Simulation summary

Formula; Symmetry; Case; Functional; Result; experiment
ordered Cd0.4Zn0.6Se (100); I-4m2; 6.1 Å thick; PBEsol; computed direct band gap 1.564 eV; -
half-Heusler ZrNiGe (110); F-43m; 4.1 Å thick; r2SCAN+rVV10; computed direct band gap 0.418 eV; -
ordered Ba0.5Sr0.5Te (11-20); R-3m; 9.6 Å thick; HSE03; computed direct band gap 2.373 eV; -
thallous carbonate (Tl2CO3); C2/m; (001) surface, 6.4 Å thick; HSE06; computed direct band gap 4.423 eV; -
WSi2C3 (100); I-4m2; 4.7 Å thick; HSE06; computed direct band gap 0.367 eV; -
16H polytype of cadmium(II) iodide; P63mc; 2D form, 1-layer; r2SCAN+rVV10; computed direct band gap 3.115 eV; CdI2 (4-layer polytype, P-3m1): smallest direct gap = 3.6 eV (film, 150 nm, 295 K, optical absorption)
LaAgOSe (100); P4/nmm; 6.1 Å thick; HISS; computed direct band gap 1.673 eV; -
CsRbAuCl; R3m; (11-20) surface, 7.2 Å film; vdW-DF-cx; computed direct band gap 2.690 eV; -
K3Cl2I (11-20); P-3m1; 4.6 Å thick; HSE06; computed direct band gap 4.795 eV; -
rutile SnO2; P42/mnm; (101) surface, 8.0 Å film; TASK; computed direct band gap 1.934 eV; bulk SnO2 (P42/mnm): band gap = 3.5 eV (approximate)
lithium metaplumbate (Li2PbO3); -; (010)-oriented slab, ≈14 Å thick, Pb → Sn substitution at the outermost Pb sites; r2SCAN; computed direct band gap 1.664 eV; -
ordered Cd0.6Zn0.4S; -; (100)-oriented slab, roughly 8 Å in thickness, a {110} face of the cubic parent, outermost sulfur substituted with selenium; sX-LDA; computed direct band gap 2.370 eV; -
AuSn4Sb3 (110); Pmn21; 12.0 Å thick; HSE06; computed direct band gap 0.553 eV; -
Rb2CaZn2Se4 (010); C2/m; 6.2 Å thick; HSE06; computed direct band gap 1.350 eV; -
ordered Hg0.5Zn0.5S; -; (110)-oriented slab, roughly 8 angstroms thick, using the ordered phase's crystallographic axes; N12-SX; computed direct band gap 2.524 eV; -
AuCoS2 (010); P2/c; 16.6 Å thick; HSE06; computed direct band gap 0.744 eV; -
CdS; P42/mnm; -; HISS; computed direct band gap 2.744 eV; CdS (greenockite, P63mc): band gap = 2.4 eV
In2BP3; I-4m2; -; HSE06; "computed direct band gap 1.088 eV; mh* (harmonic average over directions) 0.219 mₑ"; -
monoclinic yttrium(III) oxide; -; -; HISS; computed direct band gap 6.659 eV; Y2O3 (Ia-3): band gap = 5.6 eV (approximate)
RbSr2BiO5; Immm; -; r2SCAN; computed direct band gap 1.885 eV; -
ordered GaSe0.5S0.5; Pmn21; 2D form, 1-layer; evGW0@PBEsol; computed direct band gap 4.061 eV; -
magnesium ditelluride (MgTe2); Pnnm; -; LDA; computed direct band gap 0.637 eV; -
orthorhombic perovskite bismuth indate (010); Pna21; 11.3 Å thick; HSEsol; computed direct band gap 3.717 eV; -
SbSeCl; P63mc; 2D form, 1-layer; GW (G₀W₀@HSE06); computed direct band gap 3.271 eV; -